Simulation summary

Within r2SCAN+rVV10, Cs$_{3}$CuTeS$_{9}$ (Cmce, orthorhombic) is found to have a net magnetic moment of 0.00 μB/atom.
Within a learned potential, which relaxed it where DFT didn't, CaReH$_{8}$ (Amm2, orthorhombic) is found to have a volume, as a learned potential alone relaxes it of 8.54 Å³ per atom, a formation energy, as a learned potential alone relaxes it of -0.079 eV per atom and an energy above rivals, as a learned potential alone relaxes it of 127 meV per atom.
Within r2SCAN, LiCdP (P6$_{3}$mc, hexagonal) is found to have a volume of 18.9 Å³/atom.
Within PBEsol, Ba$_{3}$BiN (P6$_{3}$/mmc, hexagonal) is found to have a mean linear thermal expansion at 300 K in the full quasi-harmonic approximation by PBEsol of 19.5 10⁻⁶/K, a share of the other modes' expansion at 300 K that stiffening modes cancel, by PBEsol of 0.0 % and an adiabatic warming under pressure at 300 K by PBEsol of 13.2 K/GPa.
Within r2SCAN, RbBa$_{3}$Bi$_{4}$O$_{12}$ (R32, rhombohedral) is found to have a least plasma energy over polarisations of 2.94 eV, a share of sunlight that a flat surface absorbs of 54 %, a plasmonic quality −ε1/ε2 at 633 nm of 0.00, a reflectance at 633 nm of 2 %, a transmittance of daylight through a film 10 nm thick of 89 % and a contrast of the reflectance between polarisations at 633 nm of 0 points.
hexagonal ZrRuP was studied in r2SCAN, where its share of sunlight that a flat surface absorbs equals 47 %, its plasmonic quality −ε1/ε2 at 450 nm equals 0.00, its reflectance at 450 nm equals 51 % and its contrast of the reflectance between polarisations at 450 nm equals 13 points.
InI2Cl (I4/mmm) was studied in r2SCAN+rVV10, harmonic, where its lowest optical phonon at Γ (negative if imaginary) by r2SCAN equals -76 cm⁻¹, its highest phonon at Γ without the LO shift by r2SCAN equals 256 cm⁻¹, its lowest phonon among the waves that double the cell (negative if imaginary) by r2SCAN equals -78 cm⁻¹, its most imaginary phonon (negative, or 0 if there is none) by r2SCAN equals -78 cm⁻¹ and its top of the phonon spectrum by r2SCAN equals 266 cm⁻¹.
HgTh$_{2}$N$_{2}$Se$_{2}$ (P4$_{2}$/nmc, tetragonal) was studied in HSE06, where its calculated band gap equals 1.75 eV.
KYO$_{2}$ (P6$_{3}$/mmc, hexagonal) was studied in a calculation of effective masses (r2SCAN on HSE06's structure, without spin-orbit coupling), where its mean hole mass equals 3.36 mₑ, its density-of-states mass of the electrons equals 1.71 mₑ, its electron mass in the lightest direction equals 0.75 mₑ, its electron mass in the heaviest direction equals 0.80 mₑ, its electrons' distance to the next band at their edge equals 0.77 eV and its density-of-states mass of the holes equals 10.93 mₑ.
Within r2SCAN+rVV10, ReAlSi (Ibam, orthorhombic) is found to have a density-of-states mass of the electrons of 1.35 mₑ, an electron mass in the lightest direction of 0.33 mₑ, an electron mass in the heaviest direction of 0.86 mₑ, an electrons' distance to the next band at their edge of 1.48 eV, a density-of-states mass of the holes of 0.66 mₑ and a hole mass in the lightest direction of 0.20 mₑ.
Ag2PbBr4 (P4/mmm) was studied in r2SCAN, where its volume equals 29.7 Å³/atom.
Within r2SCAN+rVV10, LiLaO$_{2}$ (P4/nmm, tetragonal) is found to have a net magnetic moment of 0.00 μB/atom.
Within r2SCAN+rVV10, Sr$_{3}$Pb$_{4}$Te$_{7}$ (R3, rhombohedral) is found to have a net magnetic moment of 0.00 μB/atom.
Within PBEsol, SrNiBN (P4/nmm, tetragonal) is found to have a phonon-limited resistivity at 300 K along the best direction of 90.01 μΩ cm, a ratio of the highest to the lowest resistivity by direction of 2.13, a phonon-limited resistivity at 77 K by Ziman's formula of 12.04 μΩ cm, a rise of the phonon-limited resistivity with temperature at 300 K of 0.434 % per K, a Drude lifetime of the electrons at 300 K of 18.8 fs and a plasma energy in PBEsol of 1.54 eV.
Measurements on NbBr5 (P-1) find a volume of 30.28 Å³/atom (215 K, diffraction). NbBr5 (C2/m) was studied in r2SCAN+D4, where its volume equals 32.2 Å³/atom.
CsBrCl2 (R-3m) was studied in G0W0 with spin-orbit coupling, where its calculated band gap equals 5.13 eV.